Computed values

GFN1-xTB (tight binding) run on AlB3N4 in Imm2, at 1.5 GPa finished: volume = 10.3 Å3/atom
MACE-MPA-0+D3(BJ) (machine-learned potential) run on orthorhombic GeMg₂O₆Zr in Pmm2 finished: volume = 13.0 Å3/atom
revPBE run on tetragonal NbO₆Sr₂Zr in P4/mmm finished: volume = 14.2 Å3/atom
SevenNet-l3i5 (machine-learned potential) run on FeCoNi in I4mm (remark: doubtful: it relaxed to a cell whose proportions differ from the given one's by over 8%) finished: volume = 11.1 Å3/atom
MACE-MPA-0 (machine-learned potential) run on hexagonal AsCo₆P₃Sc in P6̄m2 finished: volume = 11.9 Å3/atom
PET-OMAD-S (machine-learned potential) run on tetragonal O₆SbSr₂Ta in P4/mmm, at 8 GPa finished: volume = 13.3 Å3/atom
PBE run on monoclinic NbS₅Ta in Pm finished: volume = 24.7 Å3/atom
PBE run on monoclinic CrMoN₄W₂ in Cm, -0.75% biaxial strain in the (100) plane (remark: doubtful) finished: volume = 9.6 Å3/atom
optB88-vdW run on V2W2CN3 in Pmm2, +2% biaxial strain in the (001) plane finished: volume = 10.0 Å3/atom
LDA run on orthorhombic C₃GePb₄ in Pmm2 finished: volume = 20.5 Å3/atom
r2SCAN run on quartz-type GaO₄P, at 16 GPa finished: volume = 10.1 Å3/atom [expt.: GaO4P (P3121) at ambient pressure: volume 12.74 Å³/atom (293 K, diffraction)]
MACE-MPA-0 (machine-learned potential) run on cubic O₆Pb₂SnTi in Fm3̄m finished: volume = 13.3 Å3/atom
PBEsol run on hexagonal Cu₁₁Ni in P6̄m2 finished: volume = 11.2 Å3/atom
PBEsol run on RuNiGaAl in P4mm, -2% biaxial strain in the (001) plane finished: volume = 12.3 Å3/atom
r2SCAN run on Ru finished: volume = 13.6 Å3/atom [expt.: volume 13.55 Å³/atom (diffraction)]
PBE run on orthorhombic Mn₃P₄Sr₂ in Ibam finished: volume = 18.8 Å3/atom
SevenNet-0 (machine-learned potential) run on trigonal Hg₂S₃SeZn₂ in P3m1 finished: volume = 24.3 Å3/atom
AM05 run on monoclinic Hg₃SSe₂TeZn in Pm, +1% biaxial strain in the (001) plane finished: volume = 28.7 Å3/atom
LDA run on Cd3S2Te in P-3m1 finished: volume = 21.8 Å3/atom
PBEsol run on rhombohedral CGePbSn in R3m finished: volume = 22.1 Å3/atom
PBEsol run on trigonal CGe₂Si₂Sn in P3m1 finished: volume = 19.2 Å3/atom
PET-OMAD-S (machine-learned potential) run on rhombohedral B₄MoW in R3̄m, -0.75% biaxial strain in the (10-10) plane finished: volume = 8.9 Å3/atom
MACE-MPA-0 (machine-learned potential) run on PbSi5 in P3m1 finished: volume = 23.5 Å3/atom
r²SCAN+rVV10 run on In3PAsSb in Imm2 finished: volume = 29.3 Å3/atom